Simulation summary

crystal & symmetry & case & functional & remark & result & observed \\
\hline
rhombohedral Al$_2$PAs & R$\bar{3}$m & - & N12-SX & - & calculated E$_{gap}$ 1.00 eV & - \\
rhombohedral Sb$_3$S$_2$ & R$\bar{3}$m & - & r2SCAN+SOC & - & average DOS within approximately ±0.2 eV of the Fermi level 0.547 states/eV per atom & - \\
tetragonal Sr$_2$TiNbO$_6$ & I4/m & - & PBEsol+DMFT & - & largest screened d-shell local moment in the paramagnetic phase 0.146 μ_B; max. d-shell μ$_{inst}$ 1.433 μ_B; quasiparticle mass enhancement 1.233 & - \\
tetragonal Nb$_2$Al & I4/mcm & - & r2SCAN & - & average DOS within approximately ±0.2 eV of the Fermi level 0.625 states/eV per atom; ħω_p (directional average) 3.955 eV; Drude ħω_p (ab-plane component) 3.674 eV; c-axis unscreened plasma energy 4.464 eV; bulk resistivity × MFP, directional mean 13.20 10⁻¹⁶ Ω m²; in-plane ρ$_0$ × λ (⊥ c) 15.34 10⁻¹⁶ Ω m² & - \\
tetragonal MgNbSb & P4/nmm & - & rSCAN & - & heat of formation -0.35 eV per atom & - \\
tetragonal CsAgCl$_2$ & - & - & r2SCAN & - & calculated min. direct gap 3.101 eV & - \\
monoclinic CuCdI$_3$ & C2/m & - & vdW-DF2 & - & electron effective mass m* 0.21 m_e & - \\
monoclinic AlNbO$_4$ & - & -1.5% [010] uniaxial strain & HSE06 & - & calculated min. direct gap 5.434 eV & - \\
AlB2N3 & Cmc21 & at 8 GPa & PET-MAD-S 1.6 (machine-learned potential) & - & V/N 7.0 Å³ per atom & - \\
tetragonal AgZr$_6$Al & P4/mmm & - & PBEsol & without LO-TO splitting & highest-frequency Γ mode without LO–TO splitting 257 cm^-1 & - \\
L10 CoPt & P4/mmm & -2.4% [110] uniaxial strain & PBEsol & - & V/N 12.9 Å³ per atom & unstrained CoPt (P4/mmm): volume 13.34 Å³/atom (diffraction) \\
rhombohedral Pb$_4$HgSSe$_4$ & R3m & - & MN15 & - & calculated E$_{gap}$ 2.36 eV & - \\
rhombohedral InAl$_3$Sb$_2$As$_2$ & R3m & - & vdW-DF2 & - & lowest optical-branch frequency at the BZ center (negative for an imaginary mode) 37.67 cm^-1 & - \\
Br$_{6}$Li$_{2}$Th & P$\bar{3}$1m & - & HSE06+D3(BJ) & - & calculated E$_{gap}$ 5.31 eV & - \\
Si6CSn5 & C2 & - & PET-OMAD-S (machine-learned potential) & - & Debye temperature from elastic constants 321.6 K & - \\
trigonal TaNb$_2$W$_3$C$_3$ & P3m1 & - & HSE06 & doubtful: it includes the strain energy of another functional's geometry & heat of formation -0.38 eV per atom & - \\